When triclinic In$_3$Ga$_2$AlP$_2$As$_4$ [P1, no. 1] is calculated with HSE06, the D$_{calc}$ is 4.905 g cm⁻³, the mean NN distance is 2.459 Å, the cell length a is 7.113 Å, the cell length b is 7.114 Å, the c is 7.880 Å and the average nearest-neighbor distance around Ga (CN = 4) is 2.443 Å.
We ran DD-RSH-CAM on trigonal RbCdGaBr$_6$ [P312, no. 149] (using the RbCdInBr$_6$ cell parameters) and found that its calculated VBM–CBM gap is 5.26 eV.
When yuanjiangite (AuSn) is calculated with LDA, the average volume per atom is 22.0 Å³ per atom. When it is measured, the volume is 22.35 Å³/atom (diffraction).
We ran HSE06 on chalcostibite CuSbS$_2$ [Pnma, no. 62] (under biaxial strain of -2.4% in the (001) plane, other dimensions fixed) (remark: without LO-TO splitting) and found that its top zone-centre optical mode is 365 1/cm. When CuSbS2 (chalcostibite, Pnma) is measured, the highest zone-centre phonon is 335 cm⁻¹ (film, Raman).
When cubic FrCsBaSrF$_6$ [F$\bar{4}$3m, no. 216] is calculated with r2SCAN, the average volume per atom is 23.8 Å³ per atom.
We ran HSE06+D3(BJ) on Ti2PtS3Se3 [P3m1] and found that its average volume per atom is 19.3 Å³ per atom.
We ran r²SCAN50 on K2LiScI3Br3 [Cm] and found that its calculated VBM–CBM gap is 6.42 eV.
We ran r²SCAN+D3(BJ) on alpha-N [Pa$\bar{3}$, no. 205] (at a pressure of 2 GPa) (remark: doubtful: two programs disagree under rVV10) and found that its average volume per atom is 16.4 Å³ per atom.
When Sn2Sb2Te5 [Cm] is calculated with r2SCAN, the min. optical phonon freq. at Γ (imag. as negative) is 18.05 1/cm.
When rhombohedral NaBe$_4$P$_3$ [R$\bar{3}$m, no. 166] is calculated with PET-OMat-S (machine-learned potential), the C$_{44}$ is 34.06 GPa, the ν$_H$ is 0.217, the longitudinal sound speed in the polycrystalline material is 7.841 km s⁻¹, the shear sound speed (polycrystalline) is 4.713 km s⁻¹ and the elastic Debye temperature θ$_D$ is 637.5 K.
We ran MS-PBEl on YAu [Cmcm] and found that its density of electronic states g(E) within roughly 0.2 eV on either side of the Fermi level is 0.731 states/eV per atom and its Fermi velocity averaged over the Fermi surface is 3.795 10⁵ m/s.
When triclinic AgSnF$_6$ [P$\bar{1}$, no. 2] is calculated with PBEsol (remark: doubtful: two programs disagree under PBEsol), the average volume per atom is 15.4 Å³ per atom. When AgSnF6 (P-1) is measured, the volume is 14.73 Å³/atom (diffraction).